{"compound": "C2CaRu2", "space_group": "Fddd", "method": "DFT (r2SCAN)", "remark": "metallic, and in good metals electrons carry most of the heat", "electronic thermal conductivity by Wiedemann Franz at 300 K [W/(m K)]": 24, "bulk over shear modulus": 3.10, "longitudinal sound speed [km/s]": 6.67, "transverse sound speed [km/s]": 3.17, "mean sound speed [km/s]": 3.56, "Debye temperature [K]": 446, "minimum lattice thermal conductivity [W/(m K)]": 1.3}
{"compound": "ScRhSi2", "space_group": "Pnma", "method": "DFT (r2SCAN)", "remark": "metallic, and in good metals electrons carry most of the heat", "electronic thermal conductivity by Wiedemann Franz at 300 K [W/(m K)]": 18, "bulk over shear modulus": 1.60, "longitudinal sound speed [km/s]": 6.99, "transverse sound speed [km/s]": 4.08, "mean sound speed [km/s]": 4.52, "Debye temperature [K]": 545, "minimum lattice thermal conductivity [W/(m K)]": 1.4}
{"compound": "Al5Ga", "space_group": "Cmmm", "method": "DFT (r2SCAN)", "remark": "metallic, and in good metals electrons carry most of the heat", "electronic thermal conductivity by Wiedemann Franz at 300 K [W/(m K)]": 220, "bulk over shear modulus": 2.89, "longitudinal sound speed [km/s]": 6.00, "transverse sound speed [km/s]": 2.92, "mean sound speed [km/s]": 3.28, "Debye temperature [K]": 387, "minimum lattice thermal conductivity [W/(m K)]": 1.0}
{"compound": "DyInMg", "space_group": "P-62m", "method": "DFT (r2SCAN)", "remark": "metallic, and in good metals electrons carry most of the heat", "electronic thermal conductivity by Wiedemann Franz at 300 K [W/(m K)]": 20, "bulk over shear modulus": 1.32, "longitudinal sound speed [km/s]": 4.24, "transverse sound speed [km/s]": 2.60, "mean sound speed [km/s]": 2.87, "Debye temperature [K]": 291, "minimum lattice thermal conductivity [W/(m K)]": 0.61}
{"compound": "OTa", "space_group": "Pm-3m", "method": "DFT (r2SCAN)", "remark": "metallic, and in good metals electrons carry most of the heat", "electronic thermal conductivity by Wiedemann Franz at 300 K [W/(m K)]": 36, "bulk over shear modulus": 1.58, "longitudinal sound speed [km/s]": 6.30, "transverse sound speed [km/s]": 3.69, "mean sound speed [km/s]": 4.10, "Debye temperature [K]": 526, "minimum lattice thermal conductivity [W/(m K)]": 1.4}
{"compound": "Ge2Zr3", "space_group": "P4/mbm", "method": "DFT (r2SCAN)", "remark": "metallic, and in good metals electrons carry most of the heat", "electronic thermal conductivity by Wiedemann Franz at 300 K (PBEsol) [W/(m K)]": 22, "bulk over shear modulus": 1.53, "longitudinal sound speed [km/s]": 5.85, "transverse sound speed [km/s]": 3.46, "mean sound speed [km/s]": 3.83, "Debye temperature [K]": 424, "minimum lattice thermal conductivity [W/(m K)]": 0.98}
{"compound": "PdRh2Ti", "space_group": "P4/mmm", "method": "DFT (r2SCAN)", "remark": "metallic, and in good metals electrons carry most of the heat", "electronic thermal conductivity by Wiedemann Franz at 300 K [W/(m K)]": 53, "bulk over shear modulus": 1.90, "longitudinal sound speed [km/s]": 6.15, "transverse sound speed [km/s]": 3.42, "mean sound speed [km/s]": 3.81, "Debye temperature [K]": 469, "minimum lattice thermal conductivity [W/(m K)]": 1.2}
{"compound": "L10 AgAu", "space_group": "P4/mmm", "method": "DFT (r2SCAN)", "remark": "metallic, and in good metals electrons carry most of the heat", "electronic thermal conductivity by Wiedemann Franz at 300 K [W/(m K)]": 270, "bulk over shear modulus": 4.40, "longitudinal sound speed [km/s]": 3.38, "transverse sound speed [km/s]": 1.41, "mean sound speed [km/s]": 1.60, "Debye temperature [K]": 184, "minimum lattice thermal conductivity [W/(m K)]": 0.51}
{"compound": "Au4CaPd2", "space_group": "I4/mmm", "method": "DFT (r2SCAN)", "remark": "metallic, and in good metals electrons carry most of the heat", "electronic thermal conductivity by Wiedemann Franz at 300 K [W/(m K)]": 60, "bulk over shear modulus": 3.61, "longitudinal sound speed [km/s]": 3.58, "transverse sound speed [km/s]": 1.61, "mean sound speed [km/s]": 1.82, "Debye temperature [K]": 204, "minimum lattice thermal conductivity [W/(m K)]": 0.54}
{"compound": "CrB-type RuTh", "method": "DFT (r2SCAN)", "remark": "metallic, and in good metals electrons carry most of the heat", "electronic thermal conductivity by Wiedemann Franz at 300 K [W/(m K)]": 25, "bulk over shear modulus": 3.70, "longitudinal sound speed [km/s]": 3.62, "transverse sound speed [km/s]": 1.62, "mean sound speed [km/s]": 1.82, "Debye temperature [K]": 193, "minimum lattice thermal conductivity [W/(m K)]": 0.48}
{"compound": "CuRu2Y3", "space_group": "P4/mmm", "method": "DFT (r2SCAN)", "remark": "metallic, and in good metals electrons carry most of the heat", "electronic thermal conductivity by Wiedemann Franz at 300 K [W/(m K)]": 57, "bulk over shear modulus": 2.31, "longitudinal sound speed [km/s]": 4.55, "transverse sound speed [km/s]": 2.38, "mean sound speed [km/s]": 2.66, "Debye temperature [K]": 292, "minimum lattice thermal conductivity [W/(m K)]": 0.70}
{"compound": "Au4CaCd2", "space_group": "I4/mmm", "method": "DFT (r2SCAN)", "remark": "metallic, and in good metals electrons carry most of the heat", "electronic thermal conductivity by Wiedemann Franz at 300 K [W/(m K)]": 54, "bulk over shear modulus": 3.68, "longitudinal sound speed [km/s]": 3.24, "transverse sound speed [km/s]": 1.45, "mean sound speed [km/s]": 1.63, "Debye temperature [K]": 178, "minimum lattice thermal conductivity [W/(m K)]": 0.46}
{"compound": "Ga3Ni2", "space_group": "P-3m1", "method": "DFT (r2SCAN)", "remark": "metallic, and in good metals electrons carry most of the heat", "electronic thermal conductivity by Wiedemann Franz at 300 K [W/(m K)]": 110, "bulk over shear modulus": 1.87, "longitudinal sound speed [km/s]": 5.56, "transverse sound speed [km/s]": 3.10, "mean sound speed [km/s]": 3.45, "Debye temperature [K]": 431, "minimum lattice thermal conductivity [W/(m K)]": 1.1}
{"compound": "D03 LaMg3", "method": "DFT (r2SCAN)", "remark": "metallic, and in good metals electrons carry most of the heat", "electronic thermal conductivity by Wiedemann Franz at 300 K [W/(m K)]": 37, "bulk over shear modulus": 1.33, "longitudinal sound speed [km/s]": 4.81, "transverse sound speed [km/s]": 2.95, "mean sound speed [km/s]": 3.26, "Debye temperature [K]": 326, "minimum lattice thermal conductivity [W/(m K)]": 0.67}
{"compound": "AgAl4Ga2La", "space_group": "P4/mmm", "method": "DFT (r2SCAN)", "remark": "metallic, and in good metals electrons carry most of the heat", "electronic thermal conductivity by Wiedemann Franz at 300 K [W/(m K)]": 26, "bulk over shear modulus": 1.86, "longitudinal sound speed [km/s]": 5.20, "transverse sound speed [km/s]": 2.91, "mean sound speed [km/s]": 3.24, "Debye temperature [K]": 358, "minimum lattice thermal conductivity [W/(m K)]": 0.84}
{"compound": "PPdRu", "space_group": "F-43m", "method": "DFT (r2SCAN)", "remark": "metallic, and in good metals electrons carry most of the heat", "electronic thermal conductivity by Wiedemann Franz at 300 K [W/(m K)]": 140, "bulk over shear modulus": 2.55, "longitudinal sound speed [km/s]": 6.11, "transverse sound speed [km/s]": 3.10, "mean sound speed [km/s]": 3.47, "Debye temperature [K]": 426, "minimum lattice thermal conductivity [W/(m K)]": 1.2}
{"compound": "Y4Co3Ga16", "space_group": "P4/mmm", "method": "DFT (r2SCAN)", "remark": "metallic, and in good metals electrons carry most of the heat", "electronic thermal conductivity by Wiedemann Franz at 300 K [W/(m K)]": 28, "bulk over shear modulus": 1.48, "longitudinal sound speed [km/s]": 5.15, "transverse sound speed [km/s]": 3.07, "mean sound speed [km/s]": 3.40, "Debye temperature [K]": 392, "minimum lattice thermal conductivity [W/(m K)]": 0.95}
{"compound": "FeNi2O4", "space_group": "Fd-3m", "method": "r²SCAN+U", "remark": "metallic, and in good metals electrons carry most of the heat", "electronic thermal conductivity by Wiedemann Franz at 300 K (PBEsol) [W/(m K)]": 2.3, "bulk over shear modulus": 3.46, "longitudinal sound speed [km/s]": 6.92, "transverse sound speed [km/s]": 3.16, "mean sound speed [km/s]": 3.56, "Debye temperature [K]": 492, "minimum lattice thermal conductivity [W/(m K)]": 1.6}
{"compound": "GdLa3O", "space_group": "Pm-3m", "method": "r²SCAN+rVV10", "remark": "metallic, and in good metals electrons carry most of the heat", "electronic thermal conductivity by Wiedemann Franz at 300 K (PBEsol) [W/(m K)]": 16, "bulk over shear modulus": 1.75, "longitudinal sound speed [km/s]": 3.53, "transverse sound speed [km/s]": 2.01, "mean sound speed [km/s]": 2.23, "Debye temperature [K]": 220, "minimum lattice thermal conductivity [W/(m K)]": 0.46}
{"compound": "Al2MgSrZn", "space_group": "Imm2", "method": "DFT (r2SCAN)", "remark": "metallic, and in good metals electrons carry most of the heat", "electronic thermal conductivity by Wiedemann Franz at 300 K [W/(m K)]": 60, "bulk over shear modulus": 1.36, "longitudinal sound speed [km/s]": 5.47, "transverse sound speed [km/s]": 3.33, "mean sound speed [km/s]": 3.68, "Debye temperature [K]": 387, "minimum lattice thermal conductivity [W/(m K)]": 0.84}
{"compound": "Ga2ZnZr", "space_group": "P4/mmm", "method": "DFT (r2SCAN)", "remark": "metallic, and in good metals electrons carry most of the heat", "electronic thermal conductivity by Wiedemann Franz at 300 K [W/(m K)]": 96, "bulk over shear modulus": 1.52, "longitudinal sound speed [km/s]": 5.32, "transverse sound speed [km/s]": 3.15, "mean sound speed [km/s]": 3.49, "Debye temperature [K]": 408, "minimum lattice thermal conductivity [W/(m K)]": 1.0}
{"compound": "Co2Ge2Sm", "space_group": "I4/mmm", "method": "DFT (r2SCAN)", "remark": "metallic, and in good metals electrons carry most of the heat", "electronic thermal conductivity by Wiedemann Franz at 300 K (PBEsol) [W/(m K)]": 42, "bulk over shear modulus": 1.61, "longitudinal sound speed [km/s]": 5.06, "transverse sound speed [km/s]": 2.95, "mean sound speed [km/s]": 3.27, "Debye temperature [K]": 384, "minimum lattice thermal conductivity [W/(m K)]": 0.95}
{"compound": "AgGaY2", "space_group": "Fm-3m", "method": "DFT (r2SCAN)", "remark": "metallic, and in good metals electrons carry most of the heat", "electronic thermal conductivity by Wiedemann Franz at 300 K [W/(m K)]": 17, "bulk over shear modulus": 2.02, "longitudinal sound speed [km/s]": 4.38, "transverse sound speed [km/s]": 2.39, "mean sound speed [km/s]": 2.67, "Debye temperature [K]": 277, "minimum lattice thermal conductivity [W/(m K)]": 0.62}
{"compound": "LaMgSi2", "space_group": "I4_1/amd", "method": "DFT (r2SCAN)", "remark": "metallic, and in good metals electrons carry most of the heat", "electronic thermal conductivity by Wiedemann Franz at 300 K [W/(m K)]": 26, "bulk over shear modulus": 1.29, "longitudinal sound speed [km/s]": 6.00, "transverse sound speed [km/s]": 3.71, "mean sound speed [km/s]": 4.09, "Debye temperature [K]": 437, "minimum lattice thermal conductivity [W/(m K)]": 0.96}
{"compound": "MgPtScZn", "space_group": "F-43m", "method": "DFT (r2SCAN)", "remark": "metallic, and in good metals electrons carry most of the heat", "electronic thermal conductivity by Wiedemann Franz at 300 K [W/(m K)]": 48, "bulk over shear modulus": 2.39, "longitudinal sound speed [km/s]": 4.53, "transverse sound speed [km/s]": 2.35, "mean sound speed [km/s]": 2.63, "Debye temperature [K]": 305, "minimum lattice thermal conductivity [W/(m K)]": 0.78}
{"compound": "AuHoIn", "space_group": "P-62m", "method": "DFT (r2SCAN)", "remark": "metallic, and in good metals electrons carry most of the heat", "electronic thermal conductivity by Wiedemann Franz at 300 K [W/(m K)]": 19, "bulk over shear modulus": 2.32, "longitudinal sound speed [km/s]": 3.58, "transverse sound speed [km/s]": 1.88, "mean sound speed [km/s]": 2.10, "Debye temperature [K]": 222, "minimum lattice thermal conductivity [W/(m K)]": 0.51}
{"compound": "Sc3Ru3Ge2Si", "space_group": "P-62m", "method": "DFT (r2SCAN)", "remark": "metallic, and in good metals electrons carry most of the heat", "electronic thermal conductivity by Wiedemann Franz at 300 K [W/(m K)]": 8.8, "bulk over shear modulus": 1.63, "longitudinal sound speed [km/s]": 6.41, "transverse sound speed [km/s]": 3.72, "mean sound speed [km/s]": 4.13, "Debye temperature [K]": 490, "minimum lattice thermal conductivity [W/(m K)]": 1.2}
{"compound": "Nb6Ni16Ge7", "space_group": "Fm-3m", "method": "DFT (r2SCAN)", "remark": "metallic, and in good metals electrons carry most of the heat", "electronic thermal conductivity by Wiedemann Franz at 300 K [W/(m K)]": 7.6, "bulk over shear modulus": 2.25, "longitudinal sound speed [km/s]": 6.18, "transverse sound speed [km/s]": 3.26, "mean sound speed [km/s]": 3.65, "Debye temperature [K]": 466, "minimum lattice thermal conductivity [W/(m K)]": 1.3}
{"compound": "Ag2Sr3", "space_group": "R-3", "method": "DFT (r2SCAN)", "remark": "metallic, and in good metals electrons carry most of the heat", "electronic thermal conductivity by Wiedemann Franz at 300 K [W/(m K)]": 18, "bulk over shear modulus": 2.24, "longitudinal sound speed [km/s]": 2.84, "transverse sound speed [km/s]": 1.50, "mean sound speed [km/s]": 1.68, "Debye temperature [K]": 152, "minimum lattice thermal conductivity [W/(m K)]": 0.30}
{"compound": "WC-type NbN", "space_group": "P-6m2", "experiment": "NbN (hexagonal epsilon-NbN, P63/mmc): longitudinal speed of sound 8.77 km/s (ceramic, 300 K, ultrasonic interferometry), transverse speed of sound 4.91 km/s (ceramic, 300 K, ultrasonic interferometry), Debye temperature 738 K (ceramic, 300 K, from elastic constants, ultrasonic interferometry)", "method": "DFT (r2SCAN)", "remark": "metallic, and in good metals electrons carry most of the heat", "electronic thermal conductivity by Wiedemann Franz at 300 K (PBEsol) [W/(m K)]": 24, "bulk over shear modulus": 1.47, "longitudinal sound speed [km/s]": 8.81, "transverse sound speed [km/s]": 5.26, "mean sound speed [km/s]": 5.82, "Debye temperature [K]": 783, "minimum lattice thermal conductivity [W/(m K)]": 2.2}
{"compound": "Hf2RhTi3", "space_group": "R-3m", "method": "DFT (r2SCAN)", "remark": "metallic, and in good metals electrons carry most of the heat", "electronic thermal conductivity by Wiedemann Franz at 300 K (PBEsol) [W/(m K)]": 10, "bulk over shear modulus": 2.63, "longitudinal sound speed [km/s]": 4.71, "transverse sound speed [km/s]": 2.37, "mean sound speed [km/s]": 2.65, "Debye temperature [K]": 302, "minimum lattice thermal conductivity [W/(m K)]": 0.77}
{"compound": "ordered YAs0.8P0.2", "space_group": "I4/m", "method": "DFT (r2SCAN)", "remark": "metallic, and in good metals electrons carry most of the heat", "electronic thermal conductivity by Wiedemann Franz at 300 K [W/(m K)]": 19, "bulk over shear modulus": 1.43, "longitudinal sound speed [km/s]": 5.52, "transverse sound speed [km/s]": 3.32, "mean sound speed [km/s]": 3.67, "Debye temperature [K]": 377, "minimum lattice thermal conductivity [W/(m K)]": 0.81}